crystal & symmetry & system & method & remark & calculated minimum direct band gap [eV] & experiment \\
\hline
cubic perovskite RbGeI3 & - & under 1.5 GPa pressure & LDA (VWN) & - & 0.330 & - \\
tetragonal ordered PbZr0.5Ti0.5O3 & I4mm & under biaxial strain of -1% in the (100) plane & HSEsol & - & 3.929 & - \\
MgSnPbBr6 & P312 & - & HSE06@PBE & - & 2.703 & - \\
hexagonal MnTe & - & -1.5% strain applied along the [0001] axis & r²SCAN & - & 1.141 & unstrained MnTe (NiAs type, P63/mmc): smallest direct gap = 1.3 eV (approximate) \\
pyrite-type MgTe2 & Pa-3 & - & PBEsol0 & - & 2.521 & - \\
Pb2SSe & R-3m & - & PBE & - & 0.466 & PbS0.5Se0.5 (alloy, Fm-3m): band gap = 0.33 eV (300 K) \\
PbS & P63/mmc & - & PBE0 & doubtful: the run may have ended in a false, metastable or unconverged electronic or spin state & 0.188 & PbS (rocksalt, Fm-3m): smallest direct gap = 0.41 eV (300 K) \\
orthorhombic Sr3ZrSn2O9 & Cmmm & - & PBE & - & 2.867 & - \\
monoclinic HfS3 & P21/m & - & r²SCAN & - & 1.371 & HfS3 (monoclinic ZrSe3-type, P21/m): smallest direct gap = 2.3 eV (nanostructure, UV-vis-NIR absorption) \\
SnGa4Se7 & Pc & +1% uniaxial strain along [001] & PBEsol+D3(BJ) & - & 1.686 & unstrained SnGa4Se7 (monoclinic, Pc): band gap = 2.55 eV (single crystal) \\
6H-SiC & - & under biaxial strain of -1% in the (0001) plane & LDA & - & 3.061 & unstrained SiC (3C, F-43m): smallest direct gap = 6.0 eV (298 K) \\
vacancy-ordered double perovskite Cs2SnI6 & - & +1% strain applied along the [001] axis & r²SCAN & - & 0.432 & - \\
GaPO4 & I-4 & +3.6% uniaxial strain along [110] & HSE06@PBE & - & 6.957 & unstrained GaPO4 (P3121): band gap = 7.1 eV \\
α-AlF3 & R-3c & +1% biaxial strain in the (0001) plane & PBE & - & 7.391 & unstrained AlF3 (R-3c): band gap = 11.0 eV (approximate value) \\
monoclinic GaB5N4P2 & Cm & under 1 GPa pressure & PBE+D3(BJ) & - & 1.521 & - \\
rhombohedral Ba2Zr2Hf3O12 & R-3 & - & PBEsol & - & 4.411 & - \\
InAlSb2 & P-4m2 & +2.4% uniaxial strain along [001], other dimensions held & r²SCAN & - & 0.719 & - \\
ZnGeBr6 & - & 2D slab, in the unit cell of CdGeBr6 & HSE06@PBE & - & 2.651 & - \\
monoclinic ordered Ga0.5Al0.5BN2 & Cm & - & GW (G0W0@PBE) & - & 5.528 & - \\
PbZrO3 & P4mm & +1.5% biaxial strain in the (001) plane & PBE & - & 2.549 & - \\
monoclinic ZrGeSiO6 & P2 & - & HSE06@PBE & - & 6.276 & - \\
In4AlP5 & Imm2 & at 4 GPa & AM05 & - & 1.162 & Al0.2In0.8P (P63mc): band gap = 1.8 eV (nanostructure, 300 K, broad cathodoluminescence peak assigned to the shell) \\
monoclinic HfZr2SiO8 & C2/m & -2% strain applied along the [100] axis & HSE06@PBE & - & 4.529 & - \\
tetragonal YIn2AlN4 & I4/mmm & under 4 GPa pressure & HSE03 & - & 1.574 & - \\
GaAl2N3 & P-3m1 & +2.4% biaxial strain in the (0001) plane & HSE06@PBE & - & 3.533 & GaAl2N3 (alloy, P63mc): band gap = 4.87 eV (film, optical transmittance and reflectance) \\
ScIn2GaN4 & Cmmm & +2.25% uniaxial strain along [001] & PBE+rVV10L & - & 0.384 & - \\
tetragonal ordered BaTi0.5Zr0.5O3 & P4/mmm & - & r2SCANh & - & 3.527 & - \\
zinc-blende Si0.5Ge0.5 & - & - & B3LYP & - & 3.099 & - \\
zinc-blende InP & F-43m & - & GW (G0W0@PBE) & - & 1.024 & band gap = 1.34 eV (298 K) \\
H3AlS3 & P212121 & - & HSE06@PBE & - & 3.801 & - \\
tetragonal PbCu2O2 & I41/amd & - & PBE & - & 1.032 & PbCu2O2 (C2/c): band gap = 1.7 eV (powder, optical measurement) \\
orthorhombic ordered Ge0.5Sn0.5O2 & Cmmm & - & PBE & - & 0.701 & - \\